## Ga4SeS3 [P3m1], +3.6% biaxial strain in the (0001) plane
PBE+D3(BJ) results
average volume per atom: 23.6 Å³/atom

## FeHf [P-6m2]
MACE-MPA-0 (machine-learned potential) results
c11: 52.62 GPa
c12: 135.2 GPa
c13: 74.44 GPa
c33: 166.2 GPa
c44: 41.02 GPa
highest Γ-point phonon frequency of the simulation cell: 157.0 cm^-1

## ZnGeN2 [P-6m2]
rev-vdW-DF2 results
electronic density of states near the Fermi level (within about 0.2 eV): 0.359 states/eV per atom
Fermi-surface average of vF: 3.210 10⁵ m/s

## Si6C5Ge [Cm], -4.5% biaxial strain in the (010) plane, other dimensions held
PBEsol results
electronic density of states near the Fermi level (within about 0.4 eV): 0.086 states/eV per atom
average in-plane normal stress (+ tensile, − compressive): -25.01 GPa

## HfZrTi2S8 [Cmm2]
GFN1-xTB (tight binding) results
average volume per atom: 20.3 Å³/atom

## boron nitride (BN) [P-6m2], uniaxial strain ∥ [11-20]: +3%
LDA results
average volume per atom: 8.7 Å³/atom
measured: unstrained BN (F-43m): volume = 5.91 Å³/atom (diffraction)

## Zn6SeTe5 [Cm]
PBE+D3 results
average electron effective mass: 0.10 m_0

## Pd3Cu3Sb2 [I-4m2]
PBE results
electronic density of states near the Fermi level (within about 0.2 eV): 0.508 states/eV per atom

## yttrium orthoaluminate (YAlO3) [R-3c]
PBEsol results
remark: without LO-TO splitting
highest Γ-point phonon frequency: 763 cm^-1

## Bi2O2BrI [P4mm]
MACE-MPA-0+D3(BJ) (machine-learned potential) results
lowest Γ-point phonon frequency excluding acoustic modes (imaginary reported as negative): 48.70 cm^-1

## V5GeSi2 [I4/mcm]
PBE results
average volume per atom: 13.5 Å³/atom

## filled skutterudite Fe4LaP12, +1% equibiaxial strain in (001)
MS2 results
average volume per atom: 14.1 Å³/atom
measured: unstrained Fe4LaP12 (Im-3): volume = 14.13 Å³/atom (diffraction)

## vacancy-ordered double perovskite rubidium hexaiodoplatinate
HSE06@PBE results
computed electronic band gap: 1.12 eV
measured: optical gap = 1.33 eV (powder)

## Ge3Si2 [R-3m], +2.4% equibiaxial strain in (0001)
GFN1-xTB (tight binding) results
average volume per atom: 24.1 Å³/atom

## indium arsenate (InAsO4) [P3_121], +2.4% biaxial strain parallel to (0001), zero out-of-plane strain
LDA results
average electron effective mass: 0.40 m_0

## MnTiGe [Ima2]
PBE results
formation enthalpy: -0.49 eV/atom

## Mo2SSe3 [P-6m2], -0.75% equibiaxial strain in (0001)
PBE+D3(BJ) results
a: 3.220 Å
c-axis length: 25.20 Å
ρ: 6.761 g cm⁻³
mean nearest-neighbour distance: 2.482 Å
minimum distance from Se to its nearest neighbors: 2.517 Å
longest Se–neighbour distance in the first coordination sphere: 2.525 Å

## CeLaO3 [P3m1], +1.6% equibiaxial strain in (0001)
PBEsol results
total magnetic moment per atom: 0.20 μB per atom

## aluminum antimonide (AlSb) [Pmmn]
PBE results
computed electronic band gap: 0.00 eV
measured: AlSb (phase not stated): band gap = 1.6 eV (indirect, approximate absorption edge, optical absorption)

## Li4SiGeO6 [Cm], -1.2% uniaxial strain along [001]
PBEsol results
average volume per atom: 10.2 Å³/atom

## Ni2Fe3Cr3C2 [P-4m2], uniaxial strain ∥ [110]: +1.6%
LDA results
computed electronic band gap: 0.00 eV

## tungsten trioxide (WO3) [Pm-3m], -3% strain along the [110] axis, no transverse cell relaxation
r2SCAN results
remark: without LO-TO splitting
highest Γ-point phonon frequency: 676 cm^-1

## C40 vanadium disilicide, -4.5% strain along the [11-20] axis, no transverse cell relaxation
r2SCAN results
electronic density of states near the Fermi level (within about 0.2 eV): 0.549 states/eV per atom

## GeSSe [Imma]
RPBE results
computed electronic band gap: 0.00 eV

## GaLiSSe [I2_12_12_1]
SevenNet-0 (machine-learned potential) results
K0: 35 GPa

## rock-salt AgCl [Fm-3m], -1% biaxial strain in the (111) plane
PBE results
ε(0): 14.8
measured: unstrained AgCl (cerargyrite, Fm-3m): static permittivity = 12.3

## Ti4BNS2 [P-3m1]
PBEsol results
remark: doubtful
electronic density of states near the Fermi level (within about 0.2 eV): 0.196 states/eV per atom

## Sn2ZnMgO6 [R3]
SevenNet-0 (machine-learned potential) results
average volume per atom: 11.8 Å³/atom

## Hf3Si3N8 [P-6], using the Ge3Si3N8 cell parameters
PBEsol results
orientationally averaged effective hole mass (harmonic average): 0.737 m_0

## PZT 50/50 (Pb2ZrTiO6) [P4/mmm]
r2SCAN results
computed lowest direct bandgap: 2.032 eV

## InSc2N3 [I4/mmm], -1.5% biaxial strain parallel to (001), zero out-of-plane strain
PET-MAD-S 1.6 (machine-learned potential) results
lowest Γ-point phonon frequency excluding acoustic modes (imaginary reported as negative): 149.6 cm^-1

## CuPt [Cmmm]
rev-vdW-DF2 results
electronic density of states near the Fermi level (within about 0.2 eV): 0.431 states/eV per atom
Fermi-surface average of vF: 7.547 10⁵ m/s